DFT results

## Br5 Nb1 (space group P-1), structure relaxed with r2SCAN+rVV10
PBEsol with ACBN0's U's results
theoretical band gap: 1.87 eV
experiment: Br5 Nb1 (phase not stated): band gap 2.0 eV

## TiCoSn (space group F-43m)
PBEsol results
magnetic moment: 0.00 μB per atom
experiment: saturation moment per atom 0.119 μB (C1_b half-Heusler)

## As2 Br3 Cd4 (space group Pa-3)
r²SCAN0 results
lattice constant a: 12.728 Å
experiment: a = 12.625 Å (150 K, diffraction)

## berthierite (FeSb2S4) (space group Pnma)
AM05 results
magnetic moment: 0.00 μB per atom

## B1 LiH
vdW-DF-cx results
formation energy: -0.45 eV per atom
experiment: formation enthalpy -90 kJ/mol (cubic)

## Cs2KMnF6 (space group Fm-3m)
r²SCAN+D3 results
isotropic shear modulus: 19.5 GPa
isotropic Young's modulus: 50.6 GPa
isotropic Poisson's ratio: 0.295

## rock-salt LiBr
r²SCAN+D3 results
lattice constant a: 5.421 Å
experiment: a = 5.5 Å (rock-salt, powder X-ray diffraction)

## zinc-blende InP (space group F-43m)
HSEsol results
remark: of the electrons alone, at long wavelengths
refractive index: 3.03
birefringence: 0.000
experiment: refractive index 3.21 (typical value)

## δ-NaAsSe2
B3LYP results
formation energy: -0.64 eV per atom

## EuB6 (space group Pm-3m)
r²SCANh results
spin moment of Eu: 6.83 μB

## Ti2GeC MAX phase
vdW-DF3-opt2 results
volume: 13.2 Å³ per atom

## Magnéli phase Ti4O7
LDA results
formation energy: -3.35 eV per atom
experiment: formation enthalpy -3404.5 kJ/mol (single crystal, 298.15 K, 3rd law equilibria)

## marcasite-type RuAs2 (space group Pnnm)
AM05 results
volume: 16.4 Å³ per atom
experiment: volume 16.61 Å³/atom (diffraction)

## As2 Mn2 Zn1 (space group P-3m1)
revPBE results
spin moment of Mn: 3.08 μB

## Ba3Bi2TeO9 (space group P-3c1)
PBEsol results
lattice constant a: 6.191 Å
lattice constant c: 14.703 Å
experiment: a = 6.183, c = 14.864 Å (diffraction)

## Ti2AlN MAX phase
LDA results
isotropic shear modulus: 129 GPa
isotropic Young's modulus: 310 GPa
isotropic Poisson's ratio: 0.203
elastic constant C11: 343 GPa
elastic constant C12: 79.0 GPa
elastic constant C13: 103 GPa
experiment: shear modulus 112 GPa (ultrasonic pulse echo), Young's modulus 285 GPa (polycrystal, resonant ultrasound spectroscopy), Poisson's ratio 0.18 (MAX phase, hexagonal)